Simulation summary

With DFT-PBEsol, we obtain for trigonal RbNaTeCl6 (P312) a V/N of 33 A^3/atom.

With DFT (LDA), we obtain for tetragonal LaIr2B2N (I4/mmm) a DOS within ~0.2 eV of EF of 0.189 states/eV per atom.

Calculations on L12 Pt3Sn (-2% biaxial strain in the (001) plane) with PET-OMat-S (machine-learned potential) yield a V/N of 16 A^3/atom. In the lab, unstrained Pt3Sn (Pm-3m) shows a volume of 16.00 Å³/atom (diffraction).

With DFT (r2SCAN), we obtain for Ti3WC2As2 (P3m1) an enthalpy of formation of -0.8 eV/atom.

With DFT-PBEsol, we obtain for tetragonal Cd4ZnTe5 (I-4m2) an average electron effective mass of 0.06 mₑ.

Calculations on tetragonal In2Au4PBi (I4/mmm) with DFT (r2SCAN) yield a Hill-averaged shear modulus GH of 14.04 GPa, a Young's modulus (Voigt–Reuss–Hill average) of 39.87 GPa and a νH of 0.420.

With DFT (LDA), we obtain for orthorhombic Cu2ZnGeTe2S2 (Fmm2) (remark: doubtful: it includes the strain energy of another functional's geometry) an enthalpy of formation of -0.3 eV/atom.

With HSE12, we obtain for tetragonal Ba5In (P4/mmm) (+2.4% biaxial strain in the (100) plane) (remark: without LO-TO splitting) a highest optical phonon frequency at Γ of 76 cm-1.

With B1WC, we obtain for monoclinic CsRbThBaS4 (P2/m) (on the lattice of CsRbThPbS4) a calculated energy band gap of 3.1 eV.

With hybrid DFT (HSE06), we obtain for Tl2Ga3P3S3 (Pm) a V/N of 24 A^3/atom.

Calculations on tetragonal Sc3NiCu2 (P4/mmm) (on the lattice of Sc3NiZn2) with HSE03 yield a calculated energy band gap of 0.0 eV.

With DFT-PBEsol, we obtain for rhombohedral Cd4HgSeTe4 (R3m) (remark: doubtful: two programs disagree under PBEsol) a lattice thermal conductivity in the c direction at 300 K of 1.497 W m-1 K-1.

With hybrid DFT (HSE06), we obtain for TaTi2Mo5 (I4/mmm) a DOS within ~0.2 eV of EF of 0.984 states/eV per atom.

Calculations on cubic Rh3Ir (Pm-3m) with hybrid DFT (HSE06) yield a DOS within ~0.2 eV of EF of 0.882 states/eV per atom and an average band velocity magnitude at EF of 6.542 10⁵ m/s.

Calculations on tetragonal AgCuZnGeTe4 (I-4) (+1.5% biaxial strain in the (001) plane) with DFT (LDA) yield a DOS within ~0.2 eV of EF of 0.125 states/eV per atom.

Calculations on monoclinic Sn4PbGeSi2 (Cm) with DFT (r2SCAN) yield a V/N of 30 A^3/atom.